Calculations on the (100) surface of Ni3Fe (I4/mmm) (5.3 Å film) with PBEsol (remark: doubtful: it includes the strain energy of another functional's geometry) yield an E_surf of 3.00 J/m^2.
With HSE06@PBE, we obtain for the BCT-zinc oxide (100) surface (8.3 Å thin film) a valence band maximum below the vacuum level of 7.16 eV. As measured, ZnO (P63mc) has an ionisation energy of 7.7 eV (hole-blocking layer, quoted as HOMO level).
With PBE+D3(BJ), we obtain for tetradymite-type Sb2SeTe2 (R-3m) a unit cell dimension a of 4.192 angstrom, a unit cell dimension c of 29.23 angstrom, a ρ of 6.471 g/cm3, a mean nearest-neighbour (NN) spacing of 2.988 angstrom and a mean interlayer d-spacing of 9.742 angstrom. Experiment gives Sb2SeTe2 (R-3m) a = 4.178, c = 29.896 Å (rhombohedral tetradymite, 300 K, hexagonal setting, powder XRD).
Calculations on the (0001) face of trigonal tin dioxide (SnO₂) (P3₂21, no. 154) (10.4 Å thin film) with PBE yield a valence band maximum below the vacuum level of 7.07 eV. In experiments on SnO2 (P42/mnm), the ionisation energy is 7.9 eV (valence band maximum relative to vacuum).
With rev-vdW-DF2, we obtain for monoclinic SnPtSSe₃ (Pm, no. 6) a mean atomic volume of 22.8 Å3/atom.
With PBE+D3(BJ), we obtain for hexagonal Na₂LiSbO₄ (P-6m2, no. 187) (remark: doubtful: it includes the strain energy of another functional's geometry) an enthalpy of formation of -1.24 eV atom⁻¹.
With r2SCAN+rVV10, we obtain for the monoclinic NbVO₅ (010) surface (Cm, no. 8) (9.2 Å thin film) (remark: doubtful: it includes the strain energy of another functional's geometry) an E_surf of 0.86 J/m^2.
Calculations on orthorhombic ordered Si₀.₅Ge₀.₅ (Cmc2₁, no. 36) with PBE yield a mean atomic volume of 22.1 Å3/atom.
With PBEsol, we obtain for the (11-20) surface of hcp Al (P63/mmc) (7.1 Å film) (remark: doubtful: it includes the strain energy of another functional's geometry) an E_surf of 1.15 J/m^2. In experiments on Al (Fm-3m), the mean surface energy is 0.98 J/m² (crystal-vapor).
With LDA, we obtain for orthorhombic Ca₄P₂O (Fmmm, no. 69) (+1.5% biaxial strain in the (110) plane, indexed on the ordered cell) a unit cell dimension a of 6.161 angstrom, a unit-cell parameter b of 6.330 angstrom and a unit cell dimension c of 14.95 angstrom.
With PBEsol, we obtain for a neutral vacancy on the Zn sublattice (V_{Zn}) (site 1 of 2) in rhombohedral Mg₂CdZn₂O₅ (R3m, no. 160) (30-atom simulation cell) an average outward relaxation of the first-neighbor shell around the defect of 0.272 angstrom and a maximum change in position of a host atom of 0.376 angstrom.
With PBEsol, we obtain for the trigonal TiCrSb₂ (10-10) surface (P-3m1, no. 164) (7.0 Å thin film) a work function φ of 4.75 eV.
Calculations on the orthorhombic AlGa₂As₃ (010) surface (Cmc2₁, no. 36) (6.9 Å thin film) with r2SCAN yield a valence band maximum below the vacuum level of 5.36 eV.
Calculations on Ga-site Cd (Cd_{Ga}) (site 1 of 2) in trigonal Sc₃Ga₂AlN₆ (P3m1, no. 156) (1 in every 6 substituted) with PBE (remark: doubtful: the moment doesn't fit the electron count, so bands are partly filled on this k-mesh) yield a total magnetization of the cell of 0.750 μB and a largest atomic spin magnetic moment of 0.113 μB.
With HSE06@PBE, we obtain for a sheet of HfSeS (P3m1) (3 layers) (remark: doubtful) an EA of 4.66 eV.
With PBE, we obtain for Tl3AsSe4 (I-43m) a calculated electronic band gap of 0.67 eV.